First-principles data

cubic ordered Sn0.5Ge2.5N4 (F-43m, cubic), v(Ge)^{×} defect (6-fold site), calculated in a cell of 28 atoms
functional: GGA-PBE
remark: doubtful
net spin moment of the cell: 4 μB

Sn2GeTe4Se2, sheet
functional: r²SCAN
density of states within about 0.4 eV of the Fermi level: 0.361 states/eV per atom
energy of mixing from Sn2GeSe6 and Sn2GeTe6 as such sheets: 5.327 meV/atom

cubic PtNiSi(110) slab (F-43m, cubic), 3.9 Å thick
functional: GGA-PBEsol
computed band gap: 0.0 eV
experiment: bulk PtNiSi (P-62m): band gap = 0 eV (metallic, no gap)

6H-CdI2 (P-3m1, trigonal), sheet, 1L
functional: HSE
computed smallest direct gap: 3.682 eV
experiment: CdI2 (P63mc): smallest direct gap = 3.8 eV (at an unstated temperature, by optical reflectivity, on a single crystal)

orthorhombic TiNbSi2(010) slab (Cmmm, orthorhombic), 6.7 Å thick
functional: GGA-PBEsol
work function: 3.9 eV

zinc-blende GaP (F-43m, cubic)
functional: PET-OMat-S (machine-learned potential)
shear modulus (Hill average): 49.73 GPa
Young's modulus (Hill average): 122.2 GPa
elastic constant C11: 121.9 GPa
elastic constant C12: 51.75 GPa
elastic constant C44: 62.83 GPa
Poisson's ratio (Hill average): 0.229
experiment: shear modulus = 56.5 GPa, Young's modulus = 140 GPa, C11 = 140.5 GPa (zinc blende, 300 K), C12 = 62.5 GPa (cubic, single crystal), C44 = 70.3 GPa (quoted from Yogurtcu et al. 1981), Poisson's ratio = 0.31 (single crystal)

face-centered cubic Ti(110) slab, 10.0 Å thick
functional: GGA-PBEsol
work function: 3.4 eV
experiment: Ti (P63/mmc): work function = 4.14 eV (mean of literature values, contact potential)

monoclinic ordered Sn0.25Si0.75C (Cm, monoclinic)
functional: GGA-PBEsol
energy of formation: 0.7 eV/atom

cubic AgPb(110) slab (Pm-3m, cubic), 12.9 Å thick
functional: GGA-PBEsol
remark: doubtful: it includes the strain energy of another functional's geometry
surface energy: 0.6 J/m2

trigonal ordered Cd0.5Zn0.5Se(11-20) slab (P3m1, trigonal), 4.1 Å thick
functional: HSE06@PBE
ionization energy: 6.6 eV

rhombohedral SrCaSTe (R3m, rhombohedral)
functional: PBE0@PBE
computed widest gap near the Fermi level: 3.100 eV
computed gap between filled and empty levels: 3.100 eV

K2TlIn (F-43m), (110) surface, 5.8 Å film
functional: GGA-PBEsol
surface energy: 0.2 J/m2

tetragonal BaZn2Ga2 (P4/nmm, tetragonal)
functional: GGA-PBE
computed band gap: 0.0 eV

rhombohedral NaLiZrMoO6 (R3, rhombohedral)
functional: GGA-PBE
mean electron mass: 1.62 m_e

trigonal WSiC2(11-20) slab (P3m1, trigonal), 7.7 Å thick
functional: GGA-PBE
work function: 4.6 eV

Bi2InSbS6 (Cm)
functional: r²SCAN+D3(BJ)
mean electron mass: 0.29 m_e